Simulation summary

Crystal	Space group	System	Functional	Remark	Highest Γ-point phonon frequency [cm-1]	experiment
cubic ZrSe<sub>2</sub>	Fm-3m	-	DFT (PBE)	without LO-TO splitting	150	-
hexagonal MoSSe	P6<sub>3</sub>mc	-	PBE+D3(BJ)	without LO-TO splitting	438	MoSSe (Janus 2H-type monolayer, P3m1): highest zone-centre phonon = 444 cm⁻¹ (monolayer, 10 K, Raman)
orthorhombic SnSi<sub>9</sub>	Imm2	-	PET-OMAD-S (machine-learned potential)	without LO-TO splitting	492	-
MnFe2	P-3m1	-1.5% biaxial strain in the (0001) plane	DFT (PBE)	without LO-TO splitting	285	-
trigonal BiAlPAs	P3m1	-	SevenNet-0 (machine-learned potential)	without LO-TO splitting	387	-
LaScTe3	P3m1	-	MACE-MPA-0+D3(BJ) (machine-learned potential)	doubtful: it relaxed to a cell whose proportions differ from the given one's by over 8%; without LO-TO splitting	227	-
rhombohedral GeSi<sub>3</sub>	R3m	+3% biaxial (0001) strain at constant perpendicular cell length	GFN1-xTB (tight binding)	without LO-TO splitting	379	Si0.75Ge0.25 (diamond-type random alloy, Fd-3m): highest zone-centre phonon = 502 cm⁻¹ (film, 300 K, Raman scattering)
B2 BeCo	-	-	DFT (PBEsol)	without LO-TO splitting	543	-
BaNiO3-type BaZrSe<sub>3</sub>	-	pressure: 3 GPa	DFT (PBE)	without LO-TO splitting	294	-
tetragonal Cu<sub>2</sub>CdTiS<sub>4</sub>	I-42m	-0.75% biaxial strain parallel to (110)	DFT (PBEsol)	without LO-TO splitting	416	-
monoclinic W<sub>2</sub>MoSi<sub>6</sub>	C2/m	+1% biaxial strain parallel to (010)	MACE-MPA-0 (machine-learned potential)	without LO-TO splitting	388	-
orthorhombic SrCdPCl	Pmm2	-	DFT (PBE)	without LO-TO splitting	287	-